compound, symmetry, case, theory, remark, result, measured
NbAs2, C2/m, "-3% biaxial strain in the (100) plane, other dimensions held", DFT (PBEsol), -, calculated band gap 0.0 eV, "unstrained NbAs2 (C2/m): band gap = 0 eV (a metal, no gap)"
FeCl2F6, R-3, -, LDA+U, -, density of states within about 0.2 eV of the Fermi level 0.593 states/eV per atom; spin polarisation near the Fermi level 96.13 %; largest spin moment on one atom 2.733 μB, -
Pd3In intermetallic, Pm-3m, -, GW (G0W0 from PBEsol), -, density of states within about 0.2 eV of the Fermi level 0.889 states/eV per atom; mean Fermi velocity 3.475 10⁵ m/s, -
CuBa2Si2O7, P-421m, at 4 GPa, DFT (r2SCAN), -, volume 15 Å³ per atom, CuBa2Si2O7 (P-421m) at ambient pressure: volume = 15.19 Å³/atom (diffraction)
Fe5Pd intermetallic, P-3m1, -, HISS, "doubtful: the average over energy may be far from the value at the Fermi level itself, and can even change the other way", density of states within about 0.2 eV of the Fermi level 0.343 states/eV per atom; spin polarisation near the Fermi level -43.46 %, -
AlNb3 intermetallic, Immm, constrained to the AlW3 lattice, MS1, -, density of states within about 0.2 eV of the Fermi level 0.975 states/eV per atom; mean Fermi velocity 3.588 10⁵ m/s, -
Y5Ga3N8 (yttrium gallium nitride), C222, -, DFT (PBEsol), doubtful, mean electron effective mass 0.35 electron masses, -
Fe12NiPd3, Pm-3m, -, DFT (PBEsol), -, density of states within about 0.4 eV of the Fermi level 1.042 states/eV per atom; spin polarisation near the Fermi level -58.87 %; shear modulus (Hill average) 65.20 GPa; Young's modulus (Hill average) 176.3 GPa; elastic constant C11 237.0 GPa; elastic constant C12 179.4 GPa, -
Ga2ScAlO6 (gallium scandium aluminum oxide), C2/m, -, WC, -, formation energy -2.5 eV per atom, -
SmFe2C2 (samarium iron carbide), I4/mmm, -, DFT (PBEsol), -, density of states within about 0.2 eV of the Fermi level 1.922 states/eV per atom; spin polarisation near the Fermi level 70.56 %; largest spin moment on one atom 5.494 μB, -
TlUF6, R-3, -, DFT (r2SCAN), doubtful, bulk modulus 21 GPa, -
Sc3Au2Cu intermetallic, P-3m1, -, DFT (r2SCAN), -, volume 19 Å³ per atom, -
CdZnAu2Mg4Ba2, P4mm, -, PET-OMat-S (machine-learned potential), -, volume 27 Å³ per atom, -
MnFeSn2 intermetallic, P4/mmm, -, PBEsol+SOC, not the ground state, net magnetic moment 0.9 μB per atom, -
C6H7N3O3, P21/c, -0.8% (001) biaxial strain, DFT-LDA, -, calculated band gap 3.0 eV, -
Co5Ti6 intermetallic, Immm, -, HSEsol, -, calculated band gap 0.0 eV, -
C4H5N3O5, P-1, -1.2% (001) biaxial strain, SOGGA, -, calculated smallest direct gap 2.649 eV, -
LiRhS2, R-3m, -, hybrid DFT (HSE06), -, calculated smallest direct gap 2.126 eV, -
Na2NiS2 (sodium nickel sulfide), Ibam, -, DFT (PBEsol), not the ground state, net magnetic moment 0.3 μB per atom, -
NiPd2Fe intermetallic, P4/mmm, -1% (001) biaxial strain, DFT (PBEsol), -, net magnetic moment 1.1 μB per atom, -
SrLa2SnO6 (strontium lanthanum tin oxide), R-3, -, DFT (PBEsol), -, elastic constant C13 39.37 GPa; elastic constant C33 137.9 GPa; elastic constant C44 38.20 GPa; Poisson's ratio (Hill average) 0.284; longitudinal speed of sound in a polycrystal 5.059 km/s; transverse speed of sound in a polycrystal 2.777 km/s, -
Cu2Ga2Sn, P-3m1, -, SG4, -, density of states within about 0.2 eV of the Fermi level 0.315 states/eV per atom, -
La3O (lanthanum oxide), P6322, -, DFT (PBEsol), -, calculated band gap 0.0 eV, -
Zr3Pt4P4 (zirconium platinum phosphide), I-42m, -, PET-OMat-S (machine-learned potential), -, formation energy -0.8 eV per atom, -
SnS (tin sulfide), P21/m, constrained to the SnSe lattice, DFT-LDA, -, calculated band gap 0.8 eV, "unstrained SnS (orthorhombic, Pnma): band gap = 1.08 eV (single crystal, 300 K, indirect, optical absorption)"
Al2Fe3Ge, R-3m, -, DFT (r2SCAN), not the ground state; doubtful: it includes the strain energy of another functional's geometry, formation energy -0.1 eV per atom, -
GeAs4S7, P-3m1, -, TASK, -, mean electron effective mass 0.44 electron masses, -
GeHf4C4Sn, I-4, -, DFT (r2SCAN), doubtful, mean electron effective mass 0.86 electron masses, -
C10H10Br2N2Pd, C2/m, -3% (100) biaxial strain, rVV10, -, volume 12 Å³ per atom, -
Sn6GeSi5, P3m1, -, optB88-vdW, doubtful: it includes the strain energy of another functional's geometry, formation energy 0.2 eV per atom, -
AgNi2VS4 (silver nickel vanadium sulfide), P-42m, +1% (001) biaxial strain, DFT (r2SCAN), -, net magnetic moment 0.2 μB per atom, -
RuPtRhAl intermetallic, F-43m, -, rVV10, "doubtful: the average over energy may be far from the value at the Fermi level itself, and can even change the other way", density of states within about 0.2 eV of the Fermi level 1.558 states/eV per atom, -